r2SCAN meta-GGA run on cubic TiCoPo (F-43m, #216) finished: crystal density = 9.33 g/cm3, atomization energy per atom = 3.87 eV atom⁻¹, N(EF) = 0.337 per eV per atom
phonons alone in r²SCAN, at 300 K run on Zr3BeB5 (Amm2) finished: electron mean free path λ at 300 K (r2SCAN, with any SOC correction) = 17.8 nm, ρph(300 K) from r2SCAN with any SOC correction = 9.46 μΩ·cm
r2SCAN meta-GGA run on orthorhombic MnGaN2 (Pna2_1, #33) finished: crystal density = 5.51 g/cm3, formation energy with respect to competing phases = 198 meV atom⁻¹, atomization energy per atom = 4.33 eV atom⁻¹
Ziman's formula (on r²SCAN's electron-phonon coupling, with PBEsol's spin-orbit correction) run on trigonal Y3P2Te (P-3m1, #164), spin-orbit: if heavy finished: temperature coefficient of the phonon-limited resistivity at 300 K (r2SCAN, with any spin-orbit correction) = 0.377 % per K
r2SCAN meta-GGA run on tetragonal ZnInAlGeSb4(001) slab (I-4, #82) (remark: may be polar) finished: surface energy per unit area = 0.62 J/m^2
r2SCAN meta-GGA run on rhombohedral BeGaBO4 (R3, #146), temperature: 300 finished: phonon thermal conductivity along the c axis at 300 K from r2SCAN Boltzmann transport calculations = 28.71 W/(m·K)
Boltzmann equation in r²SCAN+U, with Ni's mass set to 24.3 run on tetragonal MgNiO2 (P4/mmm, #123), temperature: 300, mass of: Ni, mass: 24.3 (remark: without scattering by spins) finished: κl,avg (300 K, BTE, r2SCAN+U, mass of one element modified) = 71.74 W/(m·K), κL along the highest-κL direction with one element's mass modified (BTE, r²SCAN+U, 300 K) = 73.64 W/(m·K), smallest principal value of the lattice thermal conductivity tensor at 300 K from the Boltzmann transport equation with r²SCAN+U and a modified mass for one element = 67.94 W/(m·K), κL,max/κL,min at 300 K with the mass of one element modified (r²SCAN+U, BTE) = 1.08, average isotopically pure lattice thermal conductivity at 300 K (BTE, r2SCAN+U, atomic mass of one element modified) = 80.91 W/(m·K), a-axis phonon thermal conductivity κph at T = 300 K (Boltzmann transport, r2SCAN with Hubbard U, one element's mass artificially changed) = 73.64 W/(m·K)
r²SCAN+rVV10 run on Ga2GeTe (I-42d), (211) surface finished: surface energy per unit area = 0.76 J/m^2
HSE06+D3 run on orthorhombic Al2SnSb2 (Pnma, #62) finished: net magnetization = 0.00 μB per atom
HSE06 hybrid DFT run on trigonal Ba9Bi4C6H6Te4I5F17 (P3, #143) finished: theoretical direct band gap = 1.74 eV
r2SCAN meta-GGA run on tetragonal TiV3O (P4/nmm, #129) finished: ΔEf = -1.13 eV atom⁻¹
r²SCAN+U run on orthorhombic Ba3Mn7O10 (Cmcm, #63) finished: compression modulus = 114 GPa
DFT (PBEsol) run on hexagonal Os2B (P6_3/mmc, #194) finished: G-modulus = 218 GPa, Young's modulus of elasticity = 550 GPa
r²SCAN+rVV10 run on RbPrZnS3 (Pnma), (100) surface finished: surface energy per unit area = 0.68 J/m^2
r²SCAN+rVV10 run on monoclinic HgGe3Si4As2 (C2, #5) finished: ΔEf = 0.05 eV atom⁻¹
r2SCAN meta-GGA run on rhombohedral LaY2Al9 (R-3m, #166) finished: net magnetization = 0.00 μB per atom
r²SCANh run on Li5Sc4TiIr4TlSn5 (I-4) finished: net magnetization = 0.00 μB per atom
r2SCAN meta-GGA run on Y3Zn2N4 (R-3m) finished: ΔEf = -1.20 eV atom⁻¹
r²SCAN+rVV10 run on tetragonal InGaAl2Sb4 (I-4, #82) finished: cell volume per atom = 30.2 Å³/atom
HSE06 hybrid DFT run on monoclinic PbTi3O7 (P2_1/m, #11) finished: ΔEf = -2.84 eV atom⁻¹
r2SCAN meta-GGA run on rhombohedral CsKSb (R-3m, #166) finished: crystal density = 3.50 g/cm3, formation energy with respect to competing phases = 47 meV atom⁻¹, atomization energy per atom = 1.90 eV atom⁻¹
r2SCAN meta-GGA run on rhombohedral MgPdO3 (R3c, #161) finished: ΔEf = -1.50 eV atom⁻¹
r2SCAN meta-GGA run on Heusler Cu2MnIn finished: net magnetization = 1.00 μB per atom [experiment: saturation moment per atom = 1 μB (moment per Mn)]
r²SCAN+rVV10 run on orthorhombic As2SeS2 (Pmn2_1, #31) finished: E_exf = 16.3 meV/Å^2